Simulation summary

pyrochlore Lu2V2O7 (space group #227), no spin by r2SCAN → volume 11.1 Å³ per atom
cubic V4GaS8 by r2SCAN → volume 17.2 Å³ per atom; vs measured: volume 17.34 Å³/atom (diffraction)